DFT results

| formula | symmetry | case | theory | remark | result | measured |
|---|---|---|---|---|---|---|
| ZrGeO₄ (zirconium germanate) | P4/mmm | - | r2SCAN meta-GGA | - | formation energy from the elements -2.2 eV/atom | - |
| CuSe (copper(II) selenide) | P4/nmm | uniaxial strain ∥ [110]: +1.6% | PBE+D3(BJ) | - | D(E) averaged from about 0.2 eV below to about 0.2 eV above EF 0.690 states/eV per atom; average band velocity magnitude at EF 4.619 10⁵ m/s; strain energy Es 0.746 meV/atom; uniaxial tensile stress (negative in compression) 0.942 GPa | - |
| Mg₂ZnHgSTe₃ | Pmm2 | (001) in-plane biaxial strain of +0.5% | r2SCAN meta-GGA | - | cell volume per atom 30 Å3/atom | - |
| Ge₅Si₉ | R3m | - | GGA-PBE | - | transverse elastic wave velocity in the polycrystal 4.116 km s⁻¹; θD^el 486.6 K | - |
| Pb₃ZrTi₂O₉ | Pm | - | optB88-vdW | doubtful: it includes the strain energy of another functional's geometry | formation energy from the elements -2.7 eV/atom | - |
| YAgZnP₂ | P3m1 | with the lattice vectors of LaAgZnP₂ | GGA-PBEsol | - | G_VRH 36.12 GPa; isotropic Young's modulus in the Voigt–Reuss–Hill (VRH) scheme 91.60 GPa; C11 131.8 GPa; C12 34.07 GPa; C13 35.96 GPa | - |
| InOF (indium oxyfluoride) | Fddd | (010) in-plane biaxial strain of -0.75% | HSE06@PBE | - | theoretical minimum direct energy gap 2.935 eV | - |
| AlBN₂ | R3m | +1% strain along the [0001] axis, no transverse cell relaxation | PBEsol+D3(BJ) | - | average high-frequency dielectric constant 4.912; static refractive index n(0) averaged over directions 2.216; optical anisotropy Δn (ne − no) 0.001 | - |
| Ni₅Al₃ | Cmmm | -3% biaxial (001) strain at constant perpendicular cell length | DFT-LDA | doubtful: the k-mesh, or the interpolation on it, may be too coarse | D(E) averaged from about 0.2 eV below to about 0.2 eV above EF 0.441 states/eV per atom | - |
| GeSb₂Se₄ | R3m | - | vdW-DF-C09 | - | cell volume per atom 26 Å3/atom | - |
| Ga₃PAs₂ | Cm | +2.4% strain along the [001] axis, no transverse cell relaxation | rev-vdW-DF2 | - | theoretical band-gap energy 0.2 eV | - |
| HfTiRu₂O₈ | P2/m | uniaxial strain ∥ [100]: -1.2% | PET-OMAD-S (machine-learned potential) | - | strain energy Es 0.418 meV/atom; uniaxial tensile stress (negative in compression) -0.859 GPa | - |
| AlN | Fm-3m | - | GGA-PBE | - | theoretical minimum direct energy gap 5.668 eV | AlN (F-43m): smallest direct gap 5.93 eV (film, spectroscopic ellipsometry) |
| Ti₅Nb | Pmm2 | - | GGA-PBE | - | D(E) averaged from about 0.2 eV below to about 0.2 eV above EF 1.186 states/eV per atom | - |
| ZrMo2N3 | P6322 | - | PET-OMat-S (machine-learned potential) | - | bulk modulus B 289 GPa | - |
| zinc-blende GaN | F-43m | - | GGA-PBE | - | cell volume per atom 12 Å3/atom | GaN (P63mc): volume 11.52 Å³/atom (diffraction) |
| GeSiCSn | Pmm2 | - | DFT-LDA | doubtful: it includes the strain energy of another functional's geometry | formation energy from the elements 0.4 eV/atom | - |
| trigonal tellurium | - | (0001) in-plane biaxial strain of +2% | GGA-PBE | - | strain energy Es 1.725 meV/atom; mean in-plane stress σ∥ (positive = tensile) 0.393 GPa | - |
| W₃Cr₅ | Cmm2 | - | r2SCAN meta-GGA | - | cell volume per atom 13 Å3/atom | - |
| Ti2NbCN2 | I4mm | - | PET-OMat-S (machine-learned potential) | - | C44 137.6 GPa; ν_VRH 0.244; speed of sound (longitudinal, polycrystalline) 8.822 km s⁻¹; transverse elastic wave velocity in the polycrystal 5.135 km s⁻¹; θD^el 778.0 K | - |
| TiSnS₄ | I-4 | uniaxial strain ∥ [001]: +3% | DFT-LDA | - | lowest q = 0 optical phonon frequency ν_opt (minus sign if imaginary) 69.35 cm⁻¹ | - |
| SrRuO₃ (SRO) | Imma | - | GGA-PBE | doubtful | largest local magnetic moment (spin contribution) 1.068 μ_B | SrRuO3 (perovskite, Pnma): ordered moment 1.4 μB (for Ru, neutron diffraction) |
| WSTe | - | two-dimensional crystal | r²SCAN+rVV10 | doubtful | E_vac − E_CBM 3.1 eV | - |
| Zn4SSe2Te | C2 | - | PET-OMat-S (machine-learned potential) | - | cell volume per atom 24 Å3/atom | - |
| CdTiO₂S | P4/mmm | - | MACE-MPA-0 (machine-learned potential) | - | G_VRH 56.74 GPa; isotropic Young's modulus in the Voigt–Reuss–Hill (VRH) scheme 146.5 GPa; C11 351.4 GPa; C12 98.78 GPa; C13 29.60 GPa; C33 148.7 GPa | - |
| YNbO4 | P2/c | - | r2SCAN meta-GGA | - | theoretical band-gap energy 3.8 eV | YNbO4 (C2/c): optical gap 4.1 eV (absorbance spectrum) |
| beta-strontium disilicide | I4₁/amd | - | GGA-PBE | - | cell volume per atom 23 Å3/atom | volume 22.63 Å³/atom (diffraction) |
| PdNiZn2 | Pmmm | - | GGA-PBE | - | D(E) averaged from about 0.2 eV below to about 0.2 eV above EF 0.284 states/eV per atom; average band velocity magnitude at EF 7.873 10⁵ m/s | - |
| Hf₃TiC₄ | Pmmm | (001) in-plane biaxial strain of +2% | PET-OMAD-S (machine-learned potential) | - | strain energy Es 14.38 meV/atom; mean in-plane stress σ∥ (positive = tensile) 9.545 GPa | - |
| In₂GaAlSe₆ | Cm | - | MACE-MPA-0 (machine-learned potential) | - | G_VRH 7.04 GPa; isotropic Young's modulus in the Voigt–Reuss–Hill (VRH) scheme 18.25 GPa; ν_VRH 0.296; speed of sound (longitudinal, polycrystalline) 2.327 km s⁻¹; transverse elastic wave velocity in the polycrystal 1.252 km s⁻¹; θD^el 134.6 K | - |
| ZrSi₃O₈ | Fmm2 | (100) in-plane biaxial strain of +3% | r2SCAN meta-GGA | - | lattice parameter a 5.287 angstrom; unit cell dimension b 13.31 angstrom; unit-cell parameter c 14.37 angstrom; theoretical density 1.993 g/cm³; average nearest-neighbor distance ⟨dNN⟩ 1.650 angstrom; shortest Si nearest-neighbour distance 1.618 angstrom | - |
| La₂YAlO₆ | P4/mmm | - | LAK | - | theoretical band-gap energy 2.3 eV | - |